DFT results

KAlS₃ [Cmc2₁, #36] | GGA-PBEsol | volume per atom: 23 Å^3/atom
MgTe [F-43m] | SOGGA11 | volume per atom: 36 Å^3/atom; vs measured: MgTe (P63mc): volume = 32.42 Å³/atom (diffraction)
Lu₃CuO₆ [P1̄, #2], +1% strain applied along the [100] axis | r²SCAN | volume per atom: 12 Å^3/atom
Li3TaSe2Te2 [Cmm2] | HSE | volume per atom: 34 Å^3/atom
ZnSnF6 [R-3] | GGA-PBEsol | volume per atom: 14 Å^3/atom; vs measured: volume = 13.55 Å³/atom (diffraction)
CoBiTe [Pmn2₁, #31] | r²SCAN | volume per atom: 22 Å^3/atom
MgCdZn₂S₄ [P4̄2m, #111], -2% (001) biaxial strain | LDA | volume per atom: 20 Å^3/atom
Zn₂CdS₂Se [P3m1, #156] | r2SCAN+SOC | volume per atom: 18 Å^3/atom
Hf₄Pt₄ZnHg₃ [P1̄, #2] | MACE-MPA-0 (machine-learned potential) (remark: doubtful: it relaxed to a cell whose proportions differ from the given one's by over 8%) | volume per atom: 19 Å^3/atom
reidite (ZrSiO₄), +2.4% (001) biaxial strain | LDA | volume per atom: 10 Å^3/atom; vs measured: unstrained ZrSiO4 (I41/a): volume = 9.81 Å³/atom (diffraction)
CuPd₃ [I4/mmm, #139] | GGA-PBEsol | volume per atom: 14 Å^3/atom
Cd₃ZnS₂Se₂ [P3m1, #156] | PET-OMat-S (machine-learned potential) | volume per atom: 26 Å^3/atom
Lu2NSeF [C2/m] | r2SCAN+SOC | volume per atom: 17 Å^3/atom
Fe₃GaSi₂ [P6/mmm, #191], -1.6% (0001) biaxial strain | GGA-PBEsol | volume per atom: 13 Å^3/atom
Sc₂MgO₄ [R3m, #160] | r2SCAN+D3(BJ)-ATM | volume per atom: 12 Å^3/atom
Ta₂VMo₃ [P4/mmm, #123] | GGA-PBEsol | volume per atom: 16 Å^3/atom
face-centered cubic Pd | GGA-PBEsol | volume per atom: 15 Å^3/atom; vs measured: volume = 14.71 Å³/atom (diffraction)
SrHfNb2O8 [C2/m] | r²SCAN | volume per atom: 17 Å^3/atom
Ag₂CdGeTe₂Se₂ [C2, #5], -1.5% (100) biaxial strain | LDA | volume per atom: 28 Å^3/atom
Cu₂CdPbSe₂Te₂ [Fmm2, #42], P = 2 GPa | r²SCAN | volume per atom: 27 Å^3/atom
Sr₃Ca₂Bi₂O₂ [P4̄m2, #115] | GGA-PBEsol | volume per atom: 26 Å^3/atom
ScCuTe₂ [P4̄2₁m, #113] | SevenNet-l3i5 (machine-learned potential) | volume per atom: 25 Å^3/atom
V₂CP₂ [C2/m, #12] | r2SCAN+D3(BJ) | volume per atom: 11 Å^3/atom
ZrIr2Ga [P4/mmm] | LAK | volume per atom: 16 Å^3/atom